Crystal & Symmetry & Method & Remark & Result & lab value \\
\hline
NiNaO$_2$ & #14 & PET-OMat-S (machine-learned potential) & - & volume per atom 10 Å3/atom & NiNaO2 (C2/m): volume = 9.98 Å³/atom (diffraction) \\
NiPdGe & #129 & r²SCAN+rVV10 & - & density of states N(E) averaged over approximately E$_F$ ± 0.2 eV 0.158 states/eV per atom & - \\
HgNaSbTe$_4$ & #82 & LDA & - & lowest ω$_{opt}$(Γ) (< 0 if imaginary) 27.43 cm⁻¹ & - \\
W$_2$CaSrO$_8$ & #82 & PBEsol & doubtful & direction-averaged hole mass m$_h$ (harmonic mean) 2.245 mₑ & - \\